First-principles data

According to HSE06, LaCo2Sn2B (P4/mmm) has an atomic volume of 17.8 Å³ per atom.
According to LDA, Sn2Sb2Te3Se2 (Cm) has an atomic volume of 30.0 Å³ per atom.
At the PBEsol level, TiTa2NbC2 (Pm) shows an atomic volume of 13.4 Å³ per atom.
According to PBEsol, MoPdSe4 (P2_1/c) has an atomic volume of 19.0 Å³ per atom.
According to PBEsol, In4AlSb3P2 (Cm) has an atomic volume of 29.4 Å³ per atom.
At the r²SCAN+D4 level, InGa3As2Sb2 (Amm2) shows an atomic volume of 26.9 Å³ per atom.
At the r²SCAN level, VPd (P4/nmm) shows an atomic volume of 14.1 Å³ per atom.
According to LDA, ordered Si0.25Ge0.75C (P-43m) has an atomic volume of 11.3 Å³ per atom.
At the HSE06 level, Ti3GaB (Pm-3m) shows an atomic volume of 15.0 Å³ per atom.
According to PBEsol, columbite-type SnO2 has an atomic volume of 11.9 Å³ per atom. When SnO2 (P42/mnm) is measured, the volume is 11.91 Å³/atom (diffraction).
At the r²SCAN level, MgZnSi2N4 (I-4) shows an atomic volume of 10.4 Å³ per atom.
According to PET-OMat-S (machine-learned potential), Cs5K3S2Se2 (Cm) (-2.4% uniaxial strain along [100]) has an atomic volume of 44.4 Å³ per atom.